Simulation summary

We ran WC on MgZnSeTe in Pmm2 (remark: without LO-TO splitting) and found that its maximum zone-center phonon frequency (no LO-TO splitting) is 281 cm⁻¹.
As measured, AlN (F-43m) has a highest zone-centre phonon of 646 cm⁻¹ (film, infrared spectroscopic ellipsometry). We ran DFT-PBE on w-aluminum nitride (remark: without LO-TO splitting) and found that its maximum zone-center phonon frequency (no LO-TO splitting) is 706 cm⁻¹.
When MnNi₆V in Pmm2, no. 25 is calculated with SevenNet-0 (machine-learned potential) (remark: without LO-TO splitting), the maximum zone-center phonon frequency (no LO-TO splitting) is 292 cm⁻¹.
When HfO₄Sn in I4₁md, no. 109 is calculated with DFT-r2SCAN (remark: without LO-TO splitting), the maximum zone-center phonon frequency (no LO-TO splitting) is 788 cm⁻¹.
Experimentally, GaN (P63mc) has a highest zone-centre phonon of 692 cm⁻¹ (300 K, inelastic x-ray scattering). We ran DFT-PBE on wurtzite GaN in P63mc (remark: without LO-TO splitting) and found that its maximum zone-center phonon frequency (no LO-TO splitting) is 659 cm⁻¹.
When IPW in P6̄m2, no. 187 is calculated with DFT (LDA) (remark: without LO-TO splitting), the maximum zone-center phonon frequency (no LO-TO splitting) is 344 cm⁻¹.
Experimentally, CdS (F-43m) has a highest zone-centre phonon of 246 cm⁻¹ (film, 4.1 nm, 100 K, in situ resonant Raman). We ran DFT-PBEsol on wurtzite cadmium sulfide (remark: without LO-TO splitting) and found that its maximum zone-center phonon frequency (no LO-TO splitting) is 298 cm⁻¹.
When C₂Mo in P6₂22, no. 180 is calculated with PET-OMat-S (machine-learned potential) (remark: without LO-TO splitting), the maximum zone-center phonon frequency (no LO-TO splitting) is 689 cm⁻¹.
When rhombohedral lanthanum gallate (+2.4% equibiaxial strain in (0001)) is calculated with PET-OMAD-S+D3(BJ) (machine-learned potential) (remark: without LO-TO splitting), the maximum zone-center phonon frequency (no LO-TO splitting) is 633 cm⁻¹.
We ran PET-OMat-S+D3(BJ) (machine-learned potential) on GaInSe₂ in R3m, no. 160 (remark: without LO-TO splitting) and found that its maximum zone-center phonon frequency (no LO-TO splitting) is 261 cm⁻¹.
We ran DFT-PBE on O₂SnSr in R3m, no. 160 (remark: without LO-TO splitting) and found that its maximum zone-center phonon frequency (no LO-TO splitting) is 476 cm⁻¹.
We ran CHGNet 0.3.0+D3(BJ) (machine-learned potential) on Cd2SeS in P-4m2 (-1% uniaxial strain along [100]) (remark: without LO-TO splitting) and found that its maximum zone-center phonon frequency (no LO-TO splitting) is 232 cm⁻¹.
When As₂Ga₅P₂Sb in I4̄m2, no. 119 is calculated with GFN1-xTB (tight binding) (remark: without LO-TO splitting), the maximum zone-center phonon frequency (no LO-TO splitting) is 319 cm⁻¹.
When dhcp aluminum is calculated with PET-OMat-S (machine-learned potential) (remark: without LO-TO splitting), the maximum zone-center phonon frequency (no LO-TO splitting) is 302 cm⁻¹.
We ran r²SCAN+rVV10 on B2O3 in R-3c (remark: without LO-TO splitting) and found that its maximum zone-center phonon frequency (no LO-TO splitting) is 1292 cm⁻¹.
When AsIn₃Sb₂ in Imm2, no. 44 is calculated with MACE-MPA-0 (machine-learned potential) (remark: without LO-TO splitting), the maximum zone-center phonon frequency (no LO-TO splitting) is 198 cm⁻¹.
We ran MACE-MPA-0 (machine-learned potential) on N₂Na₄ReS in P4/mmm, no. 123 (remark: without LO-TO splitting) and found that its maximum zone-center phonon frequency (no LO-TO splitting) is 528 cm⁻¹.
We ran DFT-PBE on H₂HfMoO₆ in R3̄, no. 148 (remark: without LO-TO splitting) and found that its maximum zone-center phonon frequency (no LO-TO splitting) is 1269 cm⁻¹.
When CoRuTaTi in P4mm, no. 99 is calculated with PET-OMat-S (machine-learned potential) (remark: without LO-TO splitting), the maximum zone-center phonon frequency (no LO-TO splitting) is 282 cm⁻¹.
When Al₃As₂O₁₂Sb in C2, no. 5 is calculated with SevenNet-l3i5 (machine-learned potential) (remark: without LO-TO splitting), the maximum zone-center phonon frequency (no LO-TO splitting) is 952 cm⁻¹.
We ran SevenNet-l3i5 (machine-learned potential) on La3AlO6 in Pm (remark: without LO-TO splitting) and found that its maximum zone-center phonon frequency (no LO-TO splitting) is 552 cm⁻¹.
When tetrataenite (FeNi) (uniaxial strain ∥ [001]: +1.5%, transverse dimensions constant) is calculated with DFT-PBE (remark: without LO-TO splitting), the maximum zone-center phonon frequency (no LO-TO splitting) is 273 cm⁻¹.
In experiments on MoP (P-6m2), the highest zone-centre phonon is 409 cm⁻¹ (single crystal, Raman at room temperature). We ran MACE-MPA-0 (machine-learned potential) on hexagonal molybdenum phosphide (remark: without LO-TO splitting) and found that its maximum zone-center phonon frequency (no LO-TO splitting) is 229 cm⁻¹.
When Al₄CuPt in P4/mmm, no. 123 is calculated with MACE-MPA-0 (machine-learned potential) (remark: without LO-TO splitting), the maximum zone-center phonon frequency (no LO-TO splitting) is 335 cm⁻¹.